First-principles data

Calculations on monoclinic Ge2BiInTe5 in Cm, No. 8 with DFT-PBEsol yield a volume per atom of 30.1 Å3/atom.

With PET-OMAD-S (machine-learned potential), we obtain for tetragonal hafnium niobium arsenide (HfNbAs) in P4/nmm, No. 129 (remark: doubtful: the cell is unstable against strain in DFT) an elastic stiffness c44 of 53.19 GPa and a Hill-averaged Poisson ratio of 0.384.

With r2SCAN+D3(BJ)-ATM, we obtain for lithium niobate-type MgTiO3 (+2% uniaxial strain along [11-20]) a direction-averaged optical dielectric constant of 4.697 and a direction-averaged n(0) of 2.167. In experiments on unstrained MgTiO3 (geikielite (hexagonal), R-3), the refractive index is 2.19 (mean index).

With PET-OMat-S (machine-learned potential), we obtain for tetragonal intermetallic HfTi2Au in P4/mmm, No. 123 (remark: without LO-TO splitting) a highest Γ-point phonon frequency of 224 1/cm.

Calculations on monoclinic Zr2TaCN in C2, No. 5 with DFT-r2SCAN yield a volume per atom of 14.0 Å3/atom.

Calculations on tetragonal intermetallic MoPt2Ag in P4/mmm, No. 123 with OFR2 yield an E_form of -0.24 eV/atom.

With DFT-r2SCAN, we obtain for rhombohedral copper molybdenum fluoride (CuMoF6) in R-3, No. 148 a density of 4.458 g/cm3, an average nearest-neighbour interatomic distance of 1.946 Å, a lattice constant c of 14.12 Å and an average distance from the Cu site to its 6 nearest neighbors of 2.060 Å.

Calculations on Zn6Te5S in Cm with DFT (LDA) yield a computed band gap E_g of 0.79 eV.

With DFT-HSE06, we obtain for rhombohedral cesium indium sulfide (CsInS2) in R-3m, No. 166 a computed minimum direct energy gap of 3.127 eV.

With PET-MAD-S 1.6 (machine-learned potential), we obtain for monoclinic tungsten oxide (WO3) in P2_1/c, No. 14 a volume per atom of 13.3 Å3/atom. In the lab, WO3 (P4/nmm) shows a volume of 13.83 Å³/atom (diffraction).

Calculations on Ga2ZnGeN4 in I-4 with PET-OMAD-S (machine-learned potential) yield a wavenumber of the lowest-lying optical phonon at the Brillouin zone centre (negative if imaginary) of 170.7 1/cm.

Calculations on rhombohedral bismuth thallium fluoride (BiTlF6) in R-3, No. 148 with DFT-HSE06 yield an E_form of -2.14 eV/atom.

Calculations on anti-Ruddlesden–Popper Ca4Bi2O with r2SCAN+D3(BJ)-ATM yield a wavenumber of the lowest-lying optical phonon at the Brillouin zone centre (negative if imaginary) of 62.73 1/cm, a direction-averaged optical dielectric constant of 8.690 and a direction-averaged n(0) of 2.948.

With DFT-HSE06, we obtain for hexagonal niobium ruthenium silicide (NbRuSi) in P-6m2, No. 187 an elastic stiffness c13 of 110.8 GPa, an elastic stiffness c33 of 433.0 GPa, an elastic stiffness c44 of 79.22 GPa, a Hill-averaged Poisson ratio of 0.322, a longitudinal acoustic velocity (polycrystalline average) of 6.737 km s⁻¹ and a transverse sound velocity v_t of the polycrystalline aggregate of 3.454 km s⁻¹.

Calculations on AgZnInSe3 in P1 with DFT-PBEsol yield a computed band gap E_g of 0.00 eV.

Calculations on tetragonal intermetallic Sc8Zr2ZnHg in I4/mmm, No. 139 (+1% uniaxial strain along [110]) with DFT-HSE06 yield a computed band gap E_g of 0.00 eV.

Calculations on tetragonal intermetallic MgHfCu2 in P4/mmm, No. 123 with DFT-r2SCAN yield an intrinsic resistivity at 300 K of 20.6 micro-ohm cm.

Calculations on trigonal Sc3AsS2 in P-3m1, No. 164 with DFT-PBEsol (remark: without LO-TO splitting) yield a highest Γ-point phonon frequency of 318 1/cm.

Calculations on CdPb3S3Se in R3m with DFT-PBEsol yield an a of 4.120 Å, a lattice constant c of 40.34 Å, a density of 7.637 g/cm3 and an average nearest-neighbour interatomic distance of 2.882 Å.

With r2SCAN+rVV10, we obtain for ZrCoZn in Cmcm a volume per atom of 15.0 Å3/atom.

With DD-r2SCANH, we obtain for monoclinic Pb2TeBr2 in C2/m, No. 12 a computed band gap E_g of 2.57 eV.

With PET-MAD-S 1.6 (machine-learned potential), we obtain for monoclinic BaSrScNbO6 in Cm, No. 8 (+1% biaxial strain in the (001) plane, other dimensions held) a strain-induced change in total energy of 2.846 meV per atom and an average of the two in-plane principal stresses (tension taken as positive) of 3.321 GPa.

With MACE-MPA-0 (machine-learned potential), we obtain for hexagonal titanium iridium nickel silicide (Ti3Ir2NiSi3) in P-62m, No. 189 a bulk modulus of 175 GPa.

With AM05, we obtain for tetragonal barium copper tin germanide (BaCuSnGe2) in I4mm, No. 107 a volume per atom of 22.6 Å3/atom.